Simulation summary

Experimentally, MoS2 (P63/mmc) has a highest zone-centre phonon of 470 cm⁻¹ (300 K, infrared reflectivity). With DFT (LDA), we obtain for 3R-MoS2 [R3m] (remark: without LO-TO splitting) a highest phonon wavenumber at q = 0 (without LO–TO splitting) of 471 cm^-1. Calculations on GaAlSbBi [P3m1] (+1.5% biaxial strain in the (0001) plane) with PW91 (remark: without LO-TO splitting) yield a highest phonon wavenumber at q = 0 (without LO–TO splitting) of 296 cm^-1. Calculations on orthorhombic ordered Hf₀.₇₅Zr₀.₂₅O₂ [No. 25] (under 2 GPa pressure) with MACE-MPA-0+D3(BJ) (machine-learned potential) (remark: without LO-TO splitting) yield a highest phonon wavenumber at q = 0 (without LO–TO splitting) of 707 cm^-1. With PET-OMAD-S (machine-learned potential), we obtain for tetragonal RbPbI₂Br [No. 123] (under 3 GPa pressure) (remark: without LO-TO splitting) a highest phonon wavenumber at q = 0 (without LO–TO splitting) of 158 cm^-1.